{"compound": "MoSi₂", "space_group": "P4/mmm, No. 123", "method": "DFT (r2SCAN)", "formation enthalpy [eV/atom]": -0.05, "expt.": "MoSi2 (I4/mmm): formation enthalpy = -137.1 kJ/mol (298 K, combustion calorimetry)"}
{"compound": "HfNbC₂", "space_group": "Pmmn, No. 59", "method": "PET-OMAD-S (machine-learned potential)", "remark": "without LO-TO splitting", "ω_max(Γ) [1/cm]": 644}
{"compound": "LaCuSi", "space_group": "P6₃/mmc, No. 194", "system": "uniaxial strain ε = -3% along [112̄0]", "method": "DFT (r2SCAN)", "a-axis lattice constant [angstrom]": 4.197, "lattice parameter c [angstrom]": 8.508, "calculated density [g/cc]": 6.000, "mean nearest-neighbour (NN) spacing [angstrom]": 2.656, "distance from lanthanum to the closest atom in its first coordination shell [angstrom]": 3.186, "longest La bond length in the first coordination shell [angstrom]": 3.255, "expt.": "unstrained LaCuSi (P63/mmc): a = 4.265, c = 8.154 Å (diffraction)"}
{"compound": "AlB2-type YSi₂", "method": "DFT (PBEsol)", "D(E) averaged from about 0.2 eV below to about 0.2 eV above E_F [states/eV per atom]": 0.618, "mean magnitude of the group velocity on the Fermi surface [10⁵ m/s]": 6.536}
{"compound": "wurtzite BAs", "space_group": "P63mc", "method": "DFT (PBEsol)", "average volume per atom [Å3/atom]": 13.6, "expt.": "BAs (F-43m): volume = 13.63 Å³/atom (diffraction)"}
{"compound": "B2 ZrZn", "method": "r²SCAN+SOC", "average volume per atom [Å3/atom]": 18.3, "expt.": "volume = 18.56 Å³/atom (diffraction)"}
{"compound": "Tl2Ga3P3S3", "space_group": "Pm", "system": "on the lattice of Tl2In3P3S3", "method": "DFT (r2SCAN)", "calculated smallest direct gap [eV]": 0.449}
{"compound": "SiBr₄", "space_group": "I4̄2m, No. 121", "method": "HSE06+D3", "remark": "without LO-TO splitting", "ω_max(Γ) [1/cm]": 478}
{"compound": "ZnIn₂O₂Se₂", "space_group": "C2, No. 5", "method": "DFT (PBEsol)", "D(E) averaged from about 0.2 eV below to about 0.2 eV above E_F [states/eV per atom]": 0.071, "G_Hill [GPa]": 15.94, "Hill-averaged Young's modulus [GPa]": 43.02, "Poisson's ratio (Voigt–Reuss–Hill average)": 0.349, "longitudinal wave velocity of the polycrystalline aggregate [km/s]": 3.555, "polycrystalline transverse sound velocity [km/s]": 1.712}
{"compound": "delta′-NbN", "system": "at 10 GPa", "method": "DFT (r2SCAN)", "average volume per atom [Å3/atom]": 10.4, "expt.": "NbN (P63/mmc) at ambient pressure: volume = 10.55 Å³/atom (diffraction)"}
{"compound": "YScIn₂N₄", "space_group": "Pmm2, No. 25", "system": "uniaxial strain ε = -2% along [001]", "method": "GW (G0W0@HSE06)", "calculated VBM–CBM gap [eV]": 2.63}
{"compound": "AgTi", "space_group": "P6̄m2, No. 187", "method": "DFT (r2SCAN)", "ρ_0 × λ (∥ c) [10⁻¹⁶ Ω m²]": 44.15}
{"compound": "Cs₂AuI", "space_group": "R3m, No. 160", "method": "PET-MAD-S 1.6 (machine-learned potential)", "c44 [GPa]": 7.88, "Poisson's ratio (Voigt–Reuss–Hill average)": 0.263, "longitudinal wave velocity of the polycrystalline aggregate [km/s]": 1.807, "polycrystalline transverse sound velocity [km/s]": 1.025, "θ_D from the mean sound velocity [K]": 90.84}
{"compound": "CSi₃", "space_group": "Fmm2, No. 42", "method": "DFT (PBEsol)", "remark": "without LO-TO splitting", "ω_max(Γ) [1/cm]": 711}
{"compound": "Tl3TeCl", "space_group": "C2/m", "method": "DFT (PBEsol)", "remark": "doubtful: it includes the strain energy of another functional's geometry", "formation enthalpy [eV/atom]": -0.44}
{"compound": "BiSBr", "space_group": "P63mc", "system": "on the lattice of BiSeBr", "method": "DFT (LDA)", "calculated VBM–CBM gap [eV]": 1.51, "expt.": "unstrained BiSBr (SbSI type, Pnma): band gap = 1.88 eV"}
{"compound": "Zr2NbCo2", "space_group": "Immm", "system": "+3.6% biaxial strain in the (001) plane", "method": "DFT (PBEsol)", "D(E) averaged from about 0.2 eV below to about 0.2 eV above E_F [states/eV per atom]": 0.885, "E_strain [meV atom⁻¹]": 35.69, "average in-plane stress (tensile positive) [GPa]": 9.366}
{"compound": "SrHOBr", "space_group": "P6₃mc, No. 186", "method": "r²SCAN+D3(BJ)", "static k value": 6.3}
{"compound": "ZrNb₂Mn", "space_group": "Immm, No. 71", "method": "DFT (PBEsol)", "lowest zone-center optical phonon frequency (negative if imaginary) [1/cm]": 130.0}
{"compound": "ScRuRh2B", "space_group": "P4/mmm", "method": "HSE12+SOC", "calculated VBM–CBM gap [eV]": 0.00}
{"compound": "CsTl₂TaO₄", "space_group": "Cm, No. 8", "method": "DFT (r2SCAN)", "remark": "without LO-TO splitting", "ω_max(Γ) [1/cm]": 857}
{"compound": "Y₃PSe₂", "space_group": "P3̄m1, No. 164", "method": "DFT (LDA)", "D(E) averaged from about 0.2 eV below to about 0.2 eV above E_F [states/eV per atom]": 0.427}
{"compound": "V₂WO₈", "space_group": "Cm, No. 8", "method": "DFT (r2SCAN)", "average volume per atom [Å3/atom]": 13.0}
{"compound": "GaAsS₄", "space_group": "I4̄, No. 82", "system": "at 1.5 GPa", "method": "r²SCAN0", "calculated smallest direct gap [eV]": 4.163}